formula; space group; system; method; remark; theoretical band gap [eV]; experiment
Ge3SSe3Te2; P3m1; (0001) biaxial strain, ε = -2.4%; optB88-vdW; -; 0.0; -
Mg2Zn3Se4Te; Imm2; -; HSE06; -; 2.2; -
VNbO4; Cmm2; collinear up-up-down state; EV93; -; 0.0; -
Pb2SnTiO6; Fm-3m; (001) biaxial strain, ε = +2.25%; LDA; -; 2.2; -
La2MnCo3P4; P-4m2; in the La2MnIr3P4 lattice; HSE06; -; 0.0; -
C2Br6Se; P21/m; pressure: 3 GPa; evGW0@r2SCAN; -; 2.1; -
Ca2LaNbO6; C2/m; in the Sr2LaNbO6 lattice; HSE06; -; 4.5; -
UHg2; P6/mmm; (0001) biaxial strain, ε = +3.6%; r2SCAN; -; 0.0; -
Cs3Au2Cl3IBr; I-4m2; -; HSE06; -; 1.5; -
wurtz-stannite MgCu2SiSe4; -; (010) biaxial strain, ε = +4.5%; DD-r2SCANH; -; 1.7; -
silver thioarsenate (Ag3AsS4); Pmn21; -; r2SCAN50; -; 4.4; -
Tl2Cu2ZrSe4; C2/m; -; HSE06; -; 0.9; -
Gd2Ag2In; P4/mbm; -; HSE06; -; 0.0; -
Ir4Mn; C2/m; pressure: 4 GPa; PBEsol+SOC; -; 0.0; -
AgCNS; C2/c; -0.5% biaxial strain in the (100) plane; HSE06; -; 3.5; AgCNS (C2/c): band gap 3.4 eV (powder, nanostructure, diffuse reflectance)
AgSe; I4/m; -; vdW-DF-cx; -; 0.0; -
Zn4Be3S6Se; R3m; in the Cd4Be3S6Se lattice; r2SCAN; -; 2.5; -
Ag2ScAlS2Te2; C2; in the Ag2AlGaS2Te2 lattice; evGW@r2SCAN; -; 2.5; -
IrCu4Ag; P3m1; -; BEEF-vdW; -; 0.0; -
Ga2PAs; P3m1; in the In2PAs lattice; PBEsol+D3; -; 0.0; unstrained GaP0.5As0.5 (alloy, F-43m): band gap 2.05 eV
C14H6Mn2O6; P-1; pressure: 3 GPa; LDA+U; -; 2.8; -
SrPtH4; Immm; sheared by +2.25% between the [001] and [100] axes; HISS; -; 2.9; -
MnS2; P63mc; -; PBEsol+DMFT; -; 0.0; MnS2 (Pa-3): band gap 2.0 eV (approximate value quoted from Zhou et al.)
HfTiSe4; Cm; -; PBEsol+DMFT; doubtful: the cells may differ in a second way, such as a distortion that only some of them made, so their differences needn't come from the stated change; 0.0; -